Calculated properties

r2SCAN0 gives cubic ThRh3 [Pm-3m, no. 221] a lattice constant a of 4.077 Å. Measurements on it find a = 4.139 Å (Cu3Au type).
HISS predicts that BaCuSF [P4/nmm] (on the r2SCAN structure) has a calculated least direct gap of 3.21 eV. When it is measured, the band gap is 3.2 eV (optical measurement).
HSE06+D3 predicts that wurtzite zinc oxide has a highest phonon at Γ with LO-TO splitting of 601 cm⁻¹. Experimentally, it has a zone-centre LO phonon of 72 meV, or 581 cm⁻¹ (approximate).
HSE06, corrected for spin-orbit coupling gives tetragonal NaInTe2 [I4/mcm, no. 140] a formation energy of -0.70 eV/atom.
HSE06 predicts that cubic cesium tin chloride [Pm-3m, no. 221] has a calculated band gap of 1.43 eV. In the lab, it shows a band gap of 2.83 eV (cubic perovskite, powder, 300 K, UV-visible diffuse reflectance).
MS2 predicts that alpha-molybdenum disilicide has a bulk modulus of 218 GPa. Experiment gives it a bulk modulus of 188.7 GPa (tetragonal, 298 K, about 95% dense, 5.966 g/cc).
revPBE+D3 predicts that Ba6Ge25 clathrate has a formation energy of -0.33 eV/atom.
revPBE+D3 predicts that monoclinic K2SiO3 (potassium metasilicate) [P21/c, no. 14] has a formation energy of -2.36 eV/atom. As measured, K2SiO3 (phase not stated) has a formation enthalpy of -1545.1 kJ/mol (298 K).
r2SCAN gives monoclinic K3SmAs2S8 [C2/c, no. 15] a lattice constant a of 10.464 Å, a lattice constant b of 18.992 Å, a lattice constant c of 8.915 Å and a cell angle β of 117.13 degrees.
MS2 predicts that cubic Co2MnGe [Fm-3m, no. 225] has a magnetic moment of 1.25 μB/atom. In the lab, it shows a saturation moment per atom of 1.28 μB (L21, spontaneous magnetisation at 4.2 or 5 K).
LDA predicts that L12 PdAu3 has a formation energy of -0.08 eV/atom. In the lab, PdAu3 (alloy, Fm-3m) shows a formation enthalpy of -32 kJ/mol (298 K, direct reaction calorimetry).
r2SCAN predicts that orthorhombic perovskite strontium zirconate [Pnma, no. 62] has a volume of 13.9 Å³/atom. When it is measured, the volume is 13.79 Å³/atom (diffraction).
r2SCAN+D4 gives cubic Cu (copper) [Fm-3m, no. 225] a volume of 11.3 Å³/atom. In the lab, it shows a volume of 11.81 Å³/atom (diffraction).
rev-vdW-DF2 gives Ag8SiS6 [Pna21] (remark: it relaxed far from the starting structure) a volume of 19.6 Å³/atom. In experiments on Ag8SiS6 (Pna21), the volume is 19.59 Å³/atom (diffraction).
HSE06+D3 gives monoclinic aluminum molybdate (remark: D3 may have made this false) a lattice constant a of 15.263 Å, a lattice constant b of 8.912 Å, a lattice constant c of 15.210 Å and a cell angle β of 109.36 degrees.
PBE+D3 predicts that chalcopyrite copper gallium diselenide has a volume of 21.7 Å³/atom. As measured, CuGaSe2 (I-42d) has a volume of 21.76 Å³/atom (293 K, diffraction).